{"compound": "BaSbO₃", "space_group": "No. 12", "method": "HSE06", "calculated band gap [eV]": 1.54, "experiment": "BaSbO3 (breathing-distorted cubic perovskite, Fm-3m): smallest direct gap = 2.54 eV (powder, 300 K, diffuse reflectance spectroscopy)"}
{"compound": "RhCoAl2", "space_group": "P4/mmm", "system": "P4/mmm order with 33% unlike pairs", "method": "PBEsol", "net spin moment [Bohr magnetons per atom]": 0.05}
{"compound": "MoZr₄HfSi₄", "space_group": "No. 83", "method": "r²SCAN", "volume per atom [A^3/atom]": 17.8}
{"compound": "Ti4WC4N", "space_group": "R-3m", "method": "r²SCAN", "N(E) within ~0.2 eV of E_F [states/eV per atom]": 0.326}
{"compound": "HgZnSSe", "space_group": "No. 156", "method": "PBEsol", "crystal density [g/cm^3]": 6.546, "nearest-neighbor distance averaged over all atoms [Å]": 2.409, "unit cell dimension a [Å]": 4.064, "c [Å]": 6.685, "avg. NN distance at the Zn site (4 neighbors) [Å]": 2.433}
{"compound": "ZnAg₂SiSTe₃", "space_group": "No. 8", "method": "PET-MAD-S 1.6 (machine-learned potential)", "remark": "without LO-TO splitting", "ω_max(Γ) [cm-1]": 429}
{"compound": "NiAl4", "space_group": "P3121", "method": "HSE06", "N(E) within ~0.4 eV of E_F [states/eV per atom]": 0.288}
{"compound": "orthorhombic barium disilicide", "space_group": "No. 62", "method": "PBEsol", "volume per atom [A^3/atom]": 28.0, "experiment": "volume = 29.03 Å³/atom (diffraction)"}